Simulation summary

crystal & space group & system & theory & result & lab value \\
\hline
NaCl-type lanthanum monosulfide & - & at 1 GPa & PBE+D3 & volume 24.4 Å³/atom & LaS (Fm-3m) at ambient pressure: volume = 25.08 Å³/atom (diffraction) \\
antifluorite Li2Te & Fm-3m & - & GLLB-SC & electron effective mass 0.36 m_e & - \\
cubic Pt$_3$In & Pm$\bar{3}$m & lattice fixed to that of Ag$_3$In & AM05 & density of states within about 0.2 eV of the Fermi level 0.861 states/eV per atom; mean Fermi velocity 3.519 10⁵ m/s & - \\
rock-salt tantalum monocarbide & - & under biaxial strain of +1% in the (001) plane & PBE & resistivity times mean free path, ρλ (in the basal plane) 7.113 10⁻¹⁶ Ω m²; resistivity times mean free path, ρλ (along c) 7.118 10⁻¹⁶ Ω m²; energy relative to the unstrained cell 5.642 meV/atom; mean in-plane stress, positive in tension 7.972 GPa & - \\